First-principles data

In2SbSe (P4/mmm) by r²SCAN => mean atomic volume 26.5 Å3/atom
Cs2MoCl5 (P4/mmm) by HISS (remark: not the ground state) => mean atomic volume 35.2 Å3/atom
ZrTiSe3S3 (Pm) by HSE06+D3(BJ) => mean atomic volume 19.9 Å3/atom
Y2LuAuZn2 (P-3m1) by HSE => mean atomic volume 22.7 Å3/atom
Zr4O2SbS (P-6m2) by r²SCAN => mean atomic volume 16.2 Å3/atom
Ba4CaTe5 (I4/mmm), +2.4% biaxial strain in the (110) plane by PET-OMat-S (machine-learned potential) => mean atomic volume 44.2 Å3/atom
Ta2RuAl3 (R-3m) by PET-OMAD-S (machine-learned potential) => mean atomic volume 15.1 Å3/atom
InGa2AlAs4 (Pmm2) by r2SCAN+D3(BJ)-ATM => mean atomic volume 23.9 Å3/atom
nickel monosilicide (P63/mmc) by DFT-LDA => mean atomic volume 14.7 Å3/atom; vs experiment: NiSi (Pnma): volume 12.10 Å³/atom (diffraction)
AgNiP (F-43m) by GGA-PBEsol => mean atomic volume 14.6 Å3/atom
Y2CN2O2 (P63/mmc), +1.5% uniaxial strain along [0001] by GGA-PBEsol => mean atomic volume 13.7 Å3/atom
indium (Im-3m) by GGA-PBEsol => mean atomic volume 25.8 Å3/atom; vs experiment: In (I4/mmm): volume 25.49 Å³/atom (diffraction)
YRuIrGa2 (I-4m2) by GGA-PBEsol => mean atomic volume 17.5 Å3/atom
LaPtGe (I41md) by r²SCAN => mean atomic volume 23.1 Å3/atom
MnCoPtNi (Pmmm) by optB86b-vdW => mean atomic volume 12.1 Å3/atom
TaSi (Cmcm) by DFT-LDA => mean atomic volume 14.7 Å3/atom
AgHfZn4 (P6/mmm) by r2SCAN+D3(BJ)-ATM => mean atomic volume 15.7 Å3/atom
Mn5Fe (Cmmm) by GGA-PBEsol (remark: doubtful) => mean atomic volume 10.6 Å3/atom
NbTiZnIn (P4mm) by r2SCAN-L => mean atomic volume 17.4 Å3/atom
Hg2Zn5S4Se3 (R3m) by r²SCAN => mean atomic volume 22.6 Å3/atom
Ca2Cd2ZnTe5 (R3m) by r²SCAN => mean atomic volume 37.2 Å3/atom
In3NPAs (P3m1) by r²SCAN => mean atomic volume 23.0 Å3/atom
Ti2PtNiSi2 (Pmn21) by MACE-MPA-0 (machine-learned potential) => mean atomic volume 14.2 Å3/atom
KBeAs (P-6m2) by MS2 => mean atomic volume 22.5 Å3/atom